## infinite-layer GdNiO2, at 4 GPa
HSEsol results
largest on-site spin moment: 6.974 μ_B

## tetragonal SrMg2Ag4 (I4/mmm, no. 139), +1% uniaxial strain along [110]
PET-OMat-S (machine-learned potential) results
E_strain: 0.392 meV per atom
uniaxial stress (tension positive): 0.578 GPa

## Mg3N2 (P-3m1), -3% biaxial strain in the (11-20) plane
DFT-HSE06 results
calculated smallest direct gap: 3.048 eV
orientationally averaged effective hole mass (harmonic average): 0.492 m_e
E_strain: 14.28 meV per atom
half-trace of the in-plane stress tensor (compression negative): -6.915 GPa
experimental value: unstrained Mg3N2 (Ia-3): band gap 2.8 eV

## monoclinic BaSiSe3 (C2/m, no. 12)
DFT-PBEsol results
formation energy: -1.1 eV per atom